BaCaBO3F (P-6) was studied in SevenNet-l3i5 (machine-learned potential), where its mean atomic volume equals 15.4 A^3/atom. Sn₂GeSe₃ (P3m1) (+0.8% (112̄0) biaxial strain) was studied in MACE-MPA-0 (machine-learned potential) (remark: doubtful), where its energy difference ΔE with respect to the unstrained lattice equals 0.685 meV per atom and its mean in-plane stress σ∥ (positive = tensile) equals 0.412 GPa. Within DFT-HSE06, NbW4Mo (C2/m) (remark: without LO-TO splitting) is found to have a maximum zone-center phonon frequency (no LO-TO splitting) of 279 1/cm. Mg₂PbSeS₂ (C2/m) was studied in DFT-PBEsol (remark: doubtful), where its CBM effective mass equals 0.35 mₑ. SrAuPdSi₂ (I4̄m2) was studied in DFT-r2SCAN, where its mean atomic volume equals 19.1 A^3/atom. AgScZr2 (P4mm) was studied in MS0, where its density of states within about 0.2 eV of the Fermi energy equals 1.204 states/eV per atom and its ⟨vF⟩ equals 2.256 10⁵ m/s. SrEuPt₂Ge₆ (Amm2) was studied in DFT-PBEsol, where its B0 equals 94 GPa. Within evGW0@PBEsol, AuAlS₂ (C2/c) (-1.5% (001) biaxial strain) is found to have a theoretical minimum vertical band gap of 1.871 eV. Within MS2, ScAlRh₂ (Fm3̄m) is found to have a density of states within about 0.2 eV of the Fermi energy of 0.115 states/eV per atom. CsClF₂ (C2/m) was studied in DFT-PBEsol, where its theoretical E_gap equals 3.63 eV. K₃Na₃O₂S (Cm) was studied in DFT-PBEsol (remark: doubtful), where its static relative permittivity equals 8.1. LaPd₂Sn (R3̄m) was studied in rSCAN, where its mean atomic volume equals 22.5 A^3/atom. Within SevenNet-l3i5+D3(BJ) (machine-learned potential), LuScTe2BrCl (Pmm2) (remark: without LO-TO splitting) is found to have a maximum zone-center phonon frequency (no LO-TO splitting) of 260 1/cm. Within GW (G₀W₀@PBE), ordered CaAs₀.₅P₃.₅ (P1) is found to have a theoretical minimum vertical band gap of 1.391 eV. trigonal selenium (-1% (101̄0) biaxial strain) was studied in HSE06+D3(BJ), where its theoretical minimum vertical band gap equals 1.938 eV. When unstrained Se (P3221) is measured, the smallest direct gap is 1.95 eV (at an unstated temperature). Within HLE17, In₆PAs₅ (C222) is found to have a theoretical E_gap of 0.00 eV.